First-principles data

r2SCAN+U predicts that Al5CrO6(OH)6 (Cm) has a shear modulus of 73 GPa and a Young's modulus of 180 GPa. r2SCAN gives tetragonal Gd₂Pt₂Pb (P4/mbm, no. 127) a shear modulus of 36 GPa and a Young's modulus of 97 GPa. PBE gives hexagonal TaMnB (P6̄2m, no. 189) a shear modulus of 197 GPa and a Young's modulus of 481 GPa. r2SCAN predicts that orthorhombic Gd₂Ni₂In (Cmmm, no. 65) has a shear modulus of 35 GPa and a Young's modulus of 92 GPa. r2SCAN predicts that orthorhombic Sr₂ScAlO₅ (Ima2, no. 46) has a shear modulus of 70 GPa and a Young's modulus of 176 GPa. r2SCAN gives hexagonal ScTaBe₂B₂ (P6₃/mmc, no. 194) a shear modulus of 161 GPa and a Young's modulus of 372 GPa. r2SCAN predicts that tetragonal Ba₂AuInO₄ (P4/mmm, no. 123) has a shear modulus of 22 GPa and a Young's modulus of 61 GPa. r2SCAN predicts that L12 TiNi3 (Pm-3m) has a shear modulus of 107 GPa and a Young's modulus of 276 GPa. r2SCAN predicts that layered perovskite Li₂La₂Ti₃O₁₀ has a shear modulus of 80 GPa and a Young's modulus of 199 GPa. r2SCAN gives tetragonal Gd₂InGe₂ (P4/mbm, no. 127) a shear modulus of 38 GPa and a Young's modulus of 95 GPa. r2SCAN predicts that tetragonal Rh₂CoSb (I4/mmm, no. 139) has a shear modulus of 84 GPa and a Young's modulus of 221 GPa. r2SCAN predicts that TiRh (P4/mmm) has a shear modulus of 54 GPa and a Young's modulus of 148 GPa. r2SCAN gives YMgB4 (Cmmm) a shear modulus of 151 GPa and a Young's modulus of 345 GPa. PBE gives hexagonal ReB2 (P63/mmc) a shear modulus of 273 GPa and a Young's modulus of 647 GPa. Experimentally, it has a shear modulus of 276 GPa (polycrystal, 300 K, resonant ultrasound spectroscopy) and a Young's modulus of 712 GPa (polycrystal, nanoindentation). r2SCAN gives NiZrS2 (Pnma) a shear modulus of 57 GPa and a Young's modulus of 144 GPa. r2SCAN gives tetragonal ThP₂ (I4mm, no. 107) a shear modulus of 52 GPa and a Young's modulus of 128 GPa.